{"formula": "GaInSe3", "sg": "R32, #155", "case": "fixed InGaS3 cell", "xc": "DFT (PBEsol)", "elastic constant C44 [GPa]": 15.15, "Poisson's ratio (Hill average)": 0.430, "longitudinal speed of sound in a polycrystal [km/s]": 4.804, "transverse speed of sound in a polycrystal [km/s]": 1.687, "elastic Debye temperature [K]": 210.6}
{"formula": "B2 CoAl", "sg": "Pm-3m", "xc": "DFT (PBEsol)", "elastic constant C44 [GPa]": 152.3, "Poisson's ratio (Hill average)": 0.246, "longitudinal speed of sound in a polycrystal [km/s]": 7.456, "transverse speed of sound in a polycrystal [km/s]": 4.328, "elastic Debye temperature [K]": 638.3, "experiment": "Debye temperature = 630 K (calorimetric, adiabatic low-temperature calorimetry)"}
{"formula": "fcc Ir", "sg": "Fm-3m", "xc": "r2SCAN+rVV10", "elastic constant C44 [GPa]": 283.9, "experiment": "C44 = 270 GPa (0 K)"}
{"formula": "AlIn2P3", "sg": "I-4m2, #119", "xc": "GFN1-xTB (tight binding)", "elastic constant C44 [GPa]": 35.60, "Poisson's ratio (Hill average)": 0.325, "Vickers hardness (empirical estimate) [GPa]": 4.203, "longitudinal speed of sound in a polycrystal [km/s]": 5.218, "transverse speed of sound in a polycrystal [km/s]": 2.658, "elastic Debye temperature [K]": 305.1}
{"formula": "GeVCSn", "sg": "P3m1", "xc": "PET-OMat-S (machine-learned potential)", "remark": "not the ground state", "elastic constant C44 [GPa]": 18.47}
{"formula": "AlPtMo6", "sg": "P-4m2, #115", "xc": "SevenNet-0 (machine-learned potential)", "elastic constant C44 [GPa]": 51.18}
{"formula": "fcc Cu", "xc": "DFT (PBEsol)", "elastic constant C44 [GPa]": 94.07, "experiment": "C44 = 75.6 GPa (fcc, single crystal, 298 K)"}
{"formula": "Cd2AsBr", "sg": "P3m1", "xc": "DFT-LDA", "remark": "doubtful: the cell is unstable against strain in DFT", "elastic constant C44 [GPa]": 4.92, "Poisson's ratio (Hill average)": 0.426, "longitudinal speed of sound in a polycrystal [km/s]": 2.861, "transverse speed of sound in a polycrystal [km/s]": 1.028, "elastic Debye temperature [K]": 112.3}
{"formula": "AlZnScO4", "sg": "R3m, #160", "xc": "rigid-ion Morse (force field)", "elastic constant C44 [GPa]": 78.00}
{"formula": "Al3CuNiRu", "sg": "P3m1, #156", "xc": "MACE-MPA-0 (machine-learned potential)", "elastic constant C44 [GPa]": 46.50, "Poisson's ratio (Hill average)": 0.341, "longitudinal speed of sound in a polycrystal [km/s]": 6.099, "transverse speed of sound in a polycrystal [km/s]": 2.997, "elastic Debye temperature [K]": 426.7}
{"formula": "ordered InP0.5As0.25Sb0.25", "sg": "R3m, #160", "xc": "MACE-MPA-0 (machine-learned potential)", "elastic constant C44 [GPa]": 17.56, "Poisson's ratio (Hill average)": 0.330, "Vickers hardness (empirical estimate) [GPa]": 3.098, "longitudinal speed of sound in a polycrystal [km/s]": 4.002, "transverse speed of sound in a polycrystal [km/s]": 2.018, "elastic Debye temperature [K]": 217.8}
{"formula": "Sn2PbSi5", "sg": "P-42m", "xc": "DFT-LDA", "remark": "doubtful: differences from other cells or methods may come from unequal k-meshes, smearings or other settings", "elastic constant C44 [GPa]": 55.49}
{"formula": "Nb2MoCN2", "sg": "P3m1, #156", "xc": "PET-OMAD-S (machine-learned potential)", "elastic constant C44 [GPa]": 39.42, "Poisson's ratio (Hill average)": 0.394, "longitudinal speed of sound in a polycrystal [km/s]": 6.529, "transverse speed of sound in a polycrystal [km/s]": 2.729, "elastic Debye temperature [K]": 419.4}
{"formula": "Zn7S4Se3", "sg": "R3m, #160", "xc": "PET-OMAD-S+D3(BJ) (machine-learned potential)", "elastic constant C44 [GPa]": 26.36, "Poisson's ratio (Hill average)": 0.318, "longitudinal speed of sound in a polycrystal [km/s]": 4.874, "transverse speed of sound in a polycrystal [km/s]": 2.516, "elastic Debye temperature [K]": 309.4}
{"formula": "Al3Ga3P5As", "sg": "P3m1, #156", "xc": "MACE-MPA-0 (machine-learned potential)", "elastic constant C44 [GPa]": 35.76}
{"formula": "FeRuTi2", "sg": "P4/mmm, #123", "xc": "MACE-MPA-0 (machine-learned potential)", "elastic constant C44 [GPa]": 78.21, "Poisson's ratio (Hill average)": 0.272, "longitudinal speed of sound in a polycrystal [km/s]": 6.595, "transverse speed of sound in a polycrystal [km/s]": 3.693, "elastic Debye temperature [K]": 509.8}
{"formula": "Ti2HfC2N", "sg": "P-3m1, #164", "xc": "PET-OMAD-S (machine-learned potential)", "elastic constant C44 [GPa]": 193.6, "Poisson's ratio (Hill average)": 0.211, "longitudinal speed of sound in a polycrystal [km/s]": 7.641, "transverse speed of sound in a polycrystal [km/s]": 4.622, "elastic Debye temperature [K]": 695.3}
{"formula": "NiFeSi4", "sg": "P4/mmm, #123", "xc": "PET-OMat-S (machine-learned potential)", "elastic constant C44 [GPa]": 54.30, "Poisson's ratio (Hill average)": 0.365, "longitudinal speed of sound in a polycrystal [km/s]": 6.446, "transverse speed of sound in a polycrystal [km/s]": 2.975, "elastic Debye temperature [K]": 424.2}
{"formula": "InGa2P2Sb", "sg": "P3m1, #156", "xc": "DFT-LDA", "elastic constant C44 [GPa]": 32.06, "Poisson's ratio (Hill average)": 0.271, "Vickers hardness (empirical estimate) [GPa]": 5.564, "longitudinal speed of sound in a polycrystal [km/s]": 4.839, "transverse speed of sound in a polycrystal [km/s]": 2.710, "elastic Debye temperature [K]": 310.6}
{"formula": "AlTi2N3", "sg": "P-3m1, #164", "xc": "PET-OMat-S (machine-learned potential)", "elastic constant C44 [GPa]": 176.5}
{"formula": "LaFe2BiO6", "sg": "R32", "xc": "CHGNet 0.3.0 (machine-learned potential)", "elastic constant C44 [GPa]": 40.42, "Poisson's ratio (Hill average)": 0.342, "longitudinal speed of sound in a polycrystal [km/s]": 5.030, "transverse speed of sound in a polycrystal [km/s]": 2.464, "elastic Debye temperature [K]": 356.0}
{"formula": "hexagonal-diamond Ge", "sg": "P63/mmc", "xc": "PET-MAD-S 1.6 (machine-learned potential)", "elastic constant C44 [GPa]": 31.07, "Poisson's ratio (Hill average)": 0.235, "Vickers hardness (empirical estimate) [GPa]": 5.782, "longitudinal speed of sound in a polycrystal [km/s]": 4.596, "transverse speed of sound in a polycrystal [km/s]": 2.704, "elastic Debye temperature [K]": 313.6, "experiment": "Ge (Fd-3m): Poisson's ratio = 0.28, longitudinal speed of sound = 5400 m/s, transverse speed of sound = 3.18 km/s (298 K, quasi-isotropic); Ge (diamond structure, Fd-3m): Debye temperature = 370 K (approximate value); Ge (diamond, Fd-3m): Knoop hardness = 800 kgf/mm² (298 K)"}
{"formula": "ordered Si0.1Ge0.9", "sg": "R3m, #160", "xc": "GFN1-xTB (tight binding)", "elastic constant C44 [GPa]": 31.33, "Poisson's ratio (Hill average)": 0.290, "Vickers hardness (empirical estimate) [GPa]": 5.149, "longitudinal speed of sound in a polycrystal [km/s]": 4.957, "transverse speed of sound in a polycrystal [km/s]": 2.695, "elastic Debye temperature [K]": 309.8}
{"formula": "HgAgNaTe2", "sg": "P-4m2, #115", "xc": "PET-OMAD-S (machine-learned potential)", "elastic constant C44 [GPa]": 13.27, "Poisson's ratio (Hill average)": 0.351, "longitudinal speed of sound in a polycrystal [km/s]": 2.856, "transverse speed of sound in a polycrystal [km/s]": 1.368, "elastic Debye temperature [K]": 147.9}
{"formula": "NbTi2N3", "sg": "P-3m1, #164", "xc": "PET-OMat-S (machine-learned potential)", "elastic constant C44 [GPa]": 167.8}
{"formula": "Zn3S2Te", "sg": "P3m1", "xc": "PET-OMat-S (machine-learned potential)", "elastic constant C44 [GPa]": 22.26, "Poisson's ratio (Hill average)": 0.292, "longitudinal speed of sound in a polycrystal [km/s]": 4.443, "transverse speed of sound in a polycrystal [km/s]": 2.409, "elastic Debye temperature [K]": 280.7}
{"formula": "Al4CuIr", "sg": "P4/mmm, #123", "xc": "PET-OMAD-S (machine-learned potential)", "elastic constant C44 [GPa]": 50.91}
{"formula": "InGa2NAs2", "sg": "P3m1", "xc": "PET-OMat-S (machine-learned potential)", "elastic constant C44 [GPa]": 25.22, "Poisson's ratio (Hill average)": 0.385, "Vickers hardness (empirical estimate) [GPa]": 2.365}
{"formula": "Mg2CaAs2", "sg": "P-3m1, #164", "xc": "PET-OMat-S (machine-learned potential)", "elastic constant C44 [GPa]": 37.84, "Poisson's ratio (Hill average)": 0.210, "longitudinal speed of sound in a polycrystal [km/s]": 5.371, "transverse speed of sound in a polycrystal [km/s]": 3.252, "elastic Debye temperature [K]": 372.2}
{"formula": "CuAu-ordered In0.5Ga0.5P", "sg": "P-4m2, #115", "xc": "PET-MAD-S 1.6+D3(BJ) (machine-learned potential)", "elastic constant C44 [GPa]": 52.76, "Poisson's ratio (Hill average)": 0.273, "Vickers hardness (empirical estimate) [GPa]": 5.990, "longitudinal speed of sound in a polycrystal [km/s]": 5.291, "transverse speed of sound in a polycrystal [km/s]": 2.956, "elastic Debye temperature [K]": 346.8}
{"formula": "Co3Pt2Fe3", "sg": "P-4m2, #115", "xc": "PET-OMat-S (machine-learned potential)", "elastic constant C44 [GPa]": 105.6}
{"formula": "InGa3B4O12", "sg": "R32", "xc": "MACE-MPA-0 (machine-learned potential)", "elastic constant C44 [GPa]": 44.43, "Poisson's ratio (Hill average)": 0.316, "longitudinal speed of sound in a polycrystal [km/s]": 7.447, "transverse speed of sound in a polycrystal [km/s]": 3.866, "elastic Debye temperature [K]": 602.9}